Calculations on tellurium(VI) oxide [Pnma] with MACE-MPA-0+D3(BJ) (machine-learned potential) yield an average volume per atom of 12.0 Å³/atom. In experiments on TeO3 (R-3c), the volume is 11.27 Å³/atom (diffraction).
With PBEsol, we obtain for SnMn<sub>3</sub> [P6<sub>3</sub>/mmc] a largest local magnetic moment (spin contribution) of 1.733 μB. When it is measured, the ordered moment is 3 μB (for Mn, by neutron diffraction).
Calculations on Te substituting for Bi in Li6SbBi [R-3m] (under -0.5% of biaxial strain in the (0001) plane ({111} on the underlying cubic axes), 1 in 4) with SevenNet-0 (machine-learned potential) yield an energy of substitution of -1.09 eV.
Calculations on NbTa<sub>2</sub>C<sub>3</sub> [Immm] with LDA yield an electronic DOS in a window of about ±0.4 eV centered on the Fermi energy of 0.338 states/eV per atom.
Calculations on Ga substituting for In (GaIn) in hexagonal indium mononitride (1 in 18) with r2SCAN yield an energy of substitution of -0.79 eV.
With PBEsol, we obtain for HgCdSTe [R3m] a formation energy from the elements of -0.26 eV atom⁻¹.
With PBEsol, we obtain for the (110) surface of chalcopyrite CuInSe2 [I-42d] (6.2 Å film) an ionisation energy of 5.22 eV. In the lab, CuInSe2 (I-42d) shows an ionisation energy of 5.65 eV (single crystal, (011) face, photoelectron spectroscopy).
With PBEsol, we obtain for a neutral N interstitial in Al8BC5 [R-3m] (42-atom cell, from the pure elements) a defect formation energy of -1.27 eV.
With PET-MAD-S 1.6 (machine-learned potential), we obtain for the (010) face of VRuO<sub>4</sub> [Cmmm] (6.6 Å film) a surface formation energy of 0.62 J/m².
With optB88-vdW, we obtain for Li2MgMn3O8 [R-3m] a largest local magnetic moment (spin contribution) of 2.714 μB. Measurements on Li2MgMn3O8 (cation-ordered cubic spinel, P4332) find an ordered moment of 3 μB (powder, for Mn, 1.8 K, SQUID magnetisation isotherm up to 7 T).
Calculations on a 2D form of chromium thiobromide [Pmmn] (1 layer) with rev-vdW-DF2 yield an ionisation energy of 5.97 eV.
Calculations on the (010) face of SnAg<sub>2</sub>BaS<sub>4</sub> [I222] (3.6 Å film) with LDA yield a CBM depth below vacuum of 4.11 eV.
Calculations on Ge<sub>4</sub>S<sub>3</sub>Se<sub>5</sub> [C2] with PBE0@PBE yield a computed smallest direct gap of 3.492 eV.
Calculations on the (110) face of chalcopyrite copper aluminium disulphide [I-42d] (5.7 Å film) with PBE+D3 yield a computed electronic band gap of 1.13 eV. In the lab, bulk CuAlS2 (chalcopyrite, I-42d) shows a band gap of 3.49 eV (direct).
Calculations on yttrium monochloride [R-3m] with PBE+D3(BJ) yield an electronic DOS in a window of about ±0.2 eV centered on the Fermi energy of 1.606 states/eV per atom and an average Fermi velocity of 0.932 10⁵ m/s.
With r²SCAN+D3(BJ), we obtain for a neutral Si-site vacancy (VSi) in TaTiSi<sub>2</sub> [P-6m2] (36-atom cell, from the pure elements) (remark: doubtful: it includes the strain energy of another functional's geometry) a defect formation energy of 1.73 eV.